{"formula": "Ni4CeSi", "sg": "Cmmm", "xc": "PBE", "mean atomic volume [Å³/atom]": 13.9}
{"formula": "InGaAlN3", "sg": "Cc", "xc": "PBE", "unit-cell parameter a [Å]": 9.932, "b [Å]": 5.719, "c-axis length [Å]": 5.329, "density [g/cm^3]": 5.563, "average nearest-neighbor distance [Å]": 1.961, "angle β between the conventional lattice vectors a and c [°]": 90.08}
{"formula": "GeHfO4", "sg": "Cmmm", "xc": "PBEsol", "hole effective mass mh* harmonically averaged over directions [m₀]": 1.632, "polycrystalline shear modulus in the Voigt-Reuss-Hill approximation [GPa]": 115.8, "Young's modulus (Voigt–Reuss–Hill average) [GPa]": 297.1, "isotropic Poisson ratio (VRH)": 0.283, "isotropic aggregate VP [km s⁻¹]": 6.921}
{"formula": "Ni2VHf", "sg": "P4/mmm", "xc": "PBEsol+SOC", "N(EF) [states/eV per atom]": 1.358, "⟨vF⟩ [10⁵ m/s]": 2.461}
{"formula": "Nb5C6", "sg": "P63/mcm", "case": "on the lattice of Nb5N6", "xc": "LDA", "average DOS within approximately ±0.4 eV of the Fermi level [states/eV per atom]": 0.390}
{"formula": "Al3P2As", "sg": "P3m1", "case": "+1.5% uniaxial strain along [1-100]", "xc": "PBEsol", "energy relative to the unstrained structure [meV atom⁻¹]": 1.717, "uniaxial stress σ (positive in tension) [GPa]": 1.753}
{"formula": "GaB3N3P", "sg": "P3m1", "case": "on the lattice of AlB3N3P", "xc": "r2SCAN+D3(BJ)", "hole effective mass mh* harmonically averaged over directions [m₀]": 0.551}
{"formula": "SiC", "sg": "P63/mmc", "xc": "GFN1-xTB (tight binding)", "mean atomic volume [Å³/atom]": 9.6, "lab value": "SiC (R3m): volume 10.34 Å³/atom (diffraction)"}
{"formula": "Ge5Si3", "sg": "P3m1", "xc": "r2SCAN", "mean atomic volume [Å³/atom]": 21.7}
{"formula": "Sr2ZrTiO6", "sg": "I4/m", "xc": "PBEsol", "calculated min. direct gap [eV]": 2.591}
{"formula": "CdAs2O6", "sg": "P-31m", "case": "+1% biaxial strain in the (0001) plane", "xc": "PET-OMAD-S (machine-learned potential)", "energy relative to the unstrained structure [meV atom⁻¹]": 2.656, "mean in-plane normal stress in the tension-positive convention [GPa]": 3.724}
{"formula": "WNbS4", "case": "isolated sheet", "xc": "rSCAN", "average DOS within approximately ±0.2 eV of the Fermi level [states/eV per atom]": 0.409}
{"formula": "Co3RuSi4", "sg": "R3", "case": "+4.5% biaxial strain in the (10-10) plane, other dimensions held", "xc": "PBEsol", "average DOS within approximately ±0.2 eV of the Fermi level [states/eV per atom]": 0.564, "spin polarization near the Fermi level [%]": -45.08, "largest local spin magnetic moment μ_spin [μB]": 0.322, "mean in-plane normal stress in the tension-positive convention [GPa]": 18.85}
{"formula": "MgSnSeTe", "sg": "P3m1", "xc": "PET-MAD-S 1.6 (machine-learned potential)", "polycrystalline shear modulus in the Voigt-Reuss-Hill approximation [GPa]": 5.23, "Young's modulus (Voigt–Reuss–Hill average) [GPa]": 14.85, "c11 [GPa]": 49.36, "c12 [GPa]": 47.32, "c13 [GPa]": 16.34, "c33 [GPa]": 34.45}
{"formula": "Sc2Mn2N3Cl3", "sg": "P-6m2", "xc": "r2SCAN", "average DOS within approximately ±0.2 eV of the Fermi level [states/eV per atom]": 0.136, "spin polarization near the Fermi level [%]": 40.65, "largest local spin magnetic moment μ_spin [μB]": 3.727}
{"formula": "hexagonal-diamond Ge", "case": "+3% uniaxial strain along [11-20], other dimensions held", "xc": "GFN1-xTB (tight binding)", "calculated bandgap [eV]": 0.00}
{"formula": "MoHfN2", "sg": "P-6m2", "xc": "PBEsol", "mean atomic volume [Å³/atom]": 10.7}
{"formula": "BiIn", "sg": "P63mc", "xc": "LDA", "remark": "doubtful", "average DOS within approximately ±0.2 eV of the Fermi level [states/eV per atom]": 0.051}
{"formula": "ZnMgO2", "sg": "P4/mmm", "case": "-3% biaxial strain in the (001) plane", "xc": "LDA+U", "remark": "without LO-TO splitting", "highest-frequency Γ mode without LO–TO splitting [cm⁻¹]": 501}
{"formula": "Sr2PVO6", "sg": "P4/mmm", "xc": "PBEsol", "density [g/cm^3]": 5.436, "average nearest-neighbor distance [Å]": 1.985, "unit-cell parameter a [Å]": 3.793, "c-axis length [Å]": 7.498, "mean distance between the phosphorus site and the 6 closest atoms [Å]": 1.825}
{"formula": "ZrTiO4", "sg": "P-4m2", "case": "at 5 GPa", "xc": "PBEsol", "remark": "doubtful", "effective mass of electrons [m₀]": 0.96}
{"formula": "AlSb", "sg": "F-43m", "case": "-3.6% biaxial strain in the (001) plane, other dimensions held", "xc": "HSE06@PBE", "calculated min. direct gap [eV]": 2.521, "lab value": "unstrained AlSb (zincblende, F-43m): smallest direct gap 2.3 eV (295 K, critical point E0, electroreflectance)"}
{"formula": "bcc Mo", "xc": "LDA", "mean atomic volume [Å³/atom]": 15.1, "lab value": "volume 15.58 Å³/atom (diffraction)"}
{"formula": "SnZrSr2O6", "sg": "Pmm2", "xc": "HSE06@PBE", "calculated min. direct gap [eV]": 4.760}
{"formula": "W2NbGe3Si3", "sg": "I4mm", "case": "+1% biaxial strain in the (100) plane", "xc": "PBEsol", "mean atomic volume [Å³/atom]": 14.6}
{"formula": "ZnSiN2", "sg": "P21/c", "case": "-0.5% biaxial strain in the (001) plane", "xc": "PBE", "mean atomic volume [Å³/atom]": 11.1}
{"formula": "Al3GaO6", "sg": "R-3", "case": "-2% biaxial strain in the (0001) plane", "xc": "PBEsol", "remark": "without LO-TO splitting", "highest-frequency Γ mode without LO–TO splitting [cm⁻¹]": 737}
{"formula": "perovskite NiKF3", "xc": "PBE", "remark": "doubtful", "calculated bandgap [eV]": 1.30, "lab value": "band gap 6.2 eV (cubic perovskite, approximate value)"}
{"formula": "SnCu2Ag", "sg": "R-3m", "case": "at 4.5 GPa", "xc": "SevenNet-l3i5 (machine-learned potential)", "mean atomic volume [Å³/atom]": 15.7}
{"formula": "K2AgSbS4", "sg": "Fddd", "xc": "r2SCAN", "hole effective mass mh* harmonically averaged over directions [m₀]": 1.583}
{"formula": "Ga5CoLu", "sg": "P4/mmm", "xc": "MACE-MPA-0 (machine-learned potential)", "E_f [eV/atom]": -0.46}
{"formula": "AlGaSb2", "sg": "R3m", "xc": "PBE", "calculated min. direct gap [eV]": 0.160}